| Compound | Symmetry | System | Functional | Remark | Result | expt. |
|---|---|---|---|---|---|---|
| Cs2MnFeS4 | #44 | - | optB88-vdW | not the ground state; doubtful | density of states within about 0.2 eV of the Fermi energy 0.309 states/eV per atom; spin polarisation near the Fermi level 4.62 % | - |
| 2H-WSe2 | #194 | (0001) biaxial strain, ε = +2% | PBE+D3(BJ) | - | calculated Eg (direct) 1.333 eV | unstrained WSe2 (P63/mmc): smallest direct gap = 1.62 eV (300 K, piezoreflectance) |
| Nb3NiAl2C | #227 | - | PBE | - | lattice parameter a 11.70 Å | - |
| AgO | #88 | - | PBEsol | - | lattice parameter a 6.760 Å; unit-cell parameter c 9.281 Å; crystallographic density Dx 7.760 g/cm³; mean nearest-neighbor separation 2.042 Å | a = 6.833, c = 9.122 Å (tetragonal, neutron powder diffraction); AgO (P21/c): density = 7.4 g/cm³ (pycnometer) |
| CoPd | #221 | - | revPBE | doubtful: it includes the strain energy of another functional's geometry | energy relative to the P-6m2 phase 86.01 meV per atom | - |
| BaCrO2 | P4/mmm | - | PBEsol | - | calculated energy gap 0.00 eV | - |
| GeSSe | #11 | - | PBE+D3(BJ) | - | V/N 20.8 Å³ per atom | - |
| Na3HF2 | #12 | -0.8% uniaxial deformation along [100] | PBE | - | CBM effective mass 1.02 m₀ | - |